Simulation summary

AsCaCoO5 (No. 2) was studied in r2SCAN, where its largest site-resolved magnetic moment equals 2.69 μB, its saturation magnetisation μ_0M_s equals 0.00 T and its energy gain of the FM state over the most stable alternative spin configuration equals -211 meV per magnetic atom. Within r2SCAN+rVV10, AlHSe (P21/c) is found to have a formation energy per atom of -0.56 eV per atom. Li2O4Os (No. 109) was studied in r2SCAN, where its formation energy per atom equals -1.59 eV per atom. LuOCl (R-3m) was studied in HSE06, where its average volume per atom equals 20.1 Å³ per atom. Mn5PtSn2 (P4/mmm) was studied in PBE, where its formation energy per atom equals 0.01 eV per atom. Within r2SCAN, As4Ba2Mn3 (No. 44) is found to have a largest site-resolved magnetic moment of 3.95 μB, a saturation magnetisation μ_0M_s of 0.00 T, a magnitude of the spin polarisation of the Fermi-level density of states of 0.0 % and an energy gain of the FM state over the most stable alternative spin configuration of -446 meV per magnetic atom. Within r2SCAN+rVV10, Br4KMo (No. 13) is found to have an average volume per atom of 32.2 Å³ per atom. Within r2SCAN, Cu2Ge2O7 (C2/m) is found to have a formation energy per atom of -1.10 eV per atom. Within r2SCAN+U fit to orders, Monte Carlo, CoF6KNi (No. 47) is found to have an antiferromagnetic ordering temperature T_N by total-energy mapping of 360 K. Within r2SCAN, Ti2VCo (Fm-3m) is found to have a theoretical electronic band gap of 0.00 eV. Experimentally, MnTe (P63/mmc) has an ordered moment of 4.35 μB (single crystal, for Mn, single-crystal neutron diffraction at 90 K). Within r2SCAN, manganese(II) telluride (MnTe) (No. 129) is found to have a largest site-resolved magnetic moment of 4.22 μB, a saturation magnetisation μ_0M_s of 0.00 T and an energy gain of the FM state over the most stable alternative spin configuration of -324 meV per magnetic atom. Within r2SCAN, AgAs2O6 (C2/c) is found to have a largest site-resolved magnetic moment of 0.48 μB, a saturation magnetisation μ_0M_s of 0.00 T and an energy gain of the FM state over the most stable alternative spin configuration of -30 meV per magnetic atom. Co2EuLaO6 (No. 31) was studied in r2SCAN, where its net spin moment equals 0.60 Bohr magnetons per atom. As measured, PbF2 (phase not stated) has a band gap of 5.8 eV (300 K). Within r2SCAN with spin-orbit coupling, PbF2 (P-62c) is found to have a bandgap computed using r2SCAN with SOC of 4.12 eV. As measured, Co2MnO4 (spinel, Fd-3m) has a saturation moment per atom of 0.014 μB. Within r2SCAN+U, inverse spinel manganese cobaltite (No. 74) (remark: the magnetic order is undecided) is found to have a largest site-resolved magnetic moment of 2.65 μB, a saturation magnetisation μ_0M_s of 0.00 T and an energy gain of the FM state over the most stable alternative spin configuration of -40 meV per magnetic atom. Within r2SCAN, KO3Rh (No. 221) is found to have a net spin moment of 0.47 Bohr magnetons per atom. Experiment gives B2CaO6Sn (nordenskioldine, dolomite type, R-3) a density of 4.2 g/cm³ (measured specific gravity). Within r2SCAN, B2CaO6Sn (No. 176) is found to have a ρ of 4.12 g/cm^3 and a cohesive energy per atom of 6.09 eV per atom. Within PBEsol against the same mixture, LaLiO2 (No. 14) (compare: mixture) is found to have a PBEsol decomposition energy ΔE_decomp (compound minus competing-phase mixture) of 1 meV atom⁻¹. Within PBE, GaZr5O8 (P-4m2) is found to have a net spin moment of 0.00 Bohr magnetons per atom. Ac2MgSb4 (I-4m2) was studied in r2SCAN+rVV10, where its net spin moment equals 0.00 Bohr magnetons per atom. Within r2SCAN, double perovskite barium magnesium tungstate is found to have a net spin moment of 0.00 Bohr magnetons per atom. FeGeNb (No. 189) (double counting: fixed, kelvin: 600) was studied in PBEsol+DMFT at 600 K with a fixed double counting, where its relative DMFT spectral weight of the magnetic ions at the poorer gap edge (taken as 0 for no gap or a gap set by a wide band) equals 0.0 %. Within r2SCAN, O8P2SiSr (No. 12) is found to have a theoretical electronic band gap of 6.33 eV. Within r2SCAN, YMnIn (P63/mmc) is found to have a formation energy per atom of -0.38 eV per atom.